Computed values

Task: estimate the r2SCAN+rVV10 result for a (11-20)-oriented surface of rhombohedral SnONH [R3m, rhombohedral].
Answer: E_surf 1.56 J m-2

Q: What does HSE06 give for trigonal Sc2CF2 [P-3m1, trigonal]?
A: The calculated minimum direct band gap is 2.37 eV.

Q: What does r2SCAN+rVV10 give for Bi2O3 [Pnma]?
A: The formation energy from the elements is -1.30 eV per atom.
Measurements on Bi2O3 (P21/c) find a formation enthalpy of -578 kJ/mol (298 K).

Q: What does r2SCAN give for a (021)-oriented surface of orthorhombic thulium lead germanide (Tm5Pb2Ge2) [Cmce, orthorhombic]?
A: The E_surf is 1.17 J m-2.

Q: What does r2SCAN give for trigonal lithium yttrium aluminum sulfide (LiY6Al3S14) [P3, trigonal]?
A: The magnetization M is 0.00 μ_B/atom.

Task: estimate the r2SCAN+rVV10 result for orthorhombic palladium telluride (PdTe4) [Pmna, orthorhombic].
Answer: formation energy from the elements -0.14 eV per atom

Task: estimate the rev-vdW-DF2 result for rhombohedral tin selenide (SnSe) [R-3m, rhombohedral].
Answer: formation energy from the elements -0.40 eV per atom
When SnSe (Pnma) is measured, the formation enthalpy is -83.27 kJ/mol, or -0.4315 eV/atom (298 K, Knudsen effusion mass spectrometry).

Q: What does HSE06 give for monoclinic Y2BaSi3O10 [P2_1/m, monoclinic]?
A: The magnetization M is 0.00 μ_B/atom.

Q: What does PBEsol give for tetragonal Pd5CuZn3 intermetallic [I4mm, tetragonal]?
A: The electron-phonon resistivity at 300 K along the direction of highest conductivity is 3.62 uOhm cm, the electrical resistivity anisotropy ratio (max/min) is 1.18, the ρ_ph(77 K) from Ziman's resistivity formula is 0.67 uOhm cm, the phonon-limited TCR at 300 K is 0.355 % per K, the Drude scattering time τ at 300 K is 37.3 fs and the Drude plasma frequency ω_p from PBEsol is 5.87 eV.

Task: estimate the r2SCAN result for hexagonal BaAu2 intermetallic [P6/mmm, hexagonal].
Answer: volume per atom 28.4 Å^3/atom
As measured, BaAu2 (P6/mmm) has a volume of 27.44 Å³/atom (diffraction).

Q: What does r2SCAN+rVV10 give for Si4BC4P [R3m]?
A: The compression modulus is 214 GPa.

Q: What does r2SCAN give for LaSiBO5 [P31]?
A: The modulus of rigidity (G) is 68 GPa and the modulus of elasticity is 178 GPa.